Calculated properties

We ran WC on MoWAl6 (C2/m) and found that its magnetization M is 0.01 Bohr magnetons per atom.
We ran PBEsol on Ni$_{2}$P$_{2}$U (I4/mmm) ([110] axis strained uniaxially by +2.25%) and found that its magnetization M is 0.35 Bohr magnetons per atom.
When CrGe$_{4}$TaTi$_{4}$ (P3m1) is calculated with LDA, the magnetization M is 0.21 Bohr magnetons per atom.
When Ag$_{2}$FeS$_{4}$Sn (Fmm2) (biaxially strained by +2% in the (001) plane, cell otherwise fixed) is calculated with r²SCAN, the magnetization M is 0.00 Bohr magnetons per atom.
We ran BEEF-vdW on Co$_{2}$IrNi$_{8}$ (C2/m) and found that its magnetization M is 0.82 Bohr magnetons per atom.
When TiFe6Ge4Si2 (P6/mmm) (+1.5% uniaxial strain along [1-100]) is calculated with PBEsol (remark: doubtful), the magnetization M is 0.00 Bohr magnetons per atom.
We ran AM05 on MnAl2TiO6 (R3) (-0.5% biaxial strain in the (0001) plane) (remark: not the ground state) and found that its magnetization M is 0.50 Bohr magnetons per atom.
We ran PBEsol0 on ilmenite nickel titanate (remark: not the ground state) and found that its magnetization M is 0.40 Bohr magnetons per atom. In experiments on it, the saturation moment per atom is 0.446 μB (in a saturating field, 1.5 K, pulsed-field magnetisation).
We ran HSE06 on Co$_{2}$FeMn$_{3}$Ni$_{6}$ (Pmm2) ((001) biaxial strain, ε = -2%) and found that its magnetization M is 1.79 Bohr magnetons per atom.
We ran WC on FeGa$_{2}$Ir$_{3}$ (P4/mmm) and found that its magnetization M is 0.66 Bohr magnetons per atom.
We ran optPBE-vdW on O$_{4}$Te$_{3}$U$_{4}$ (I4/mmm) (+4.5% [001] uniaxial strain, lateral dimensions fixed) and found that its magnetization M is 0.91 Bohr magnetons per atom.
When Hf$_{2}$MgNi$_{9}$ (P4/mmm) ((001) biaxial strain, ε = +2.4%) is calculated with r²SCAN, the magnetization M is 0.10 Bohr magnetons per atom.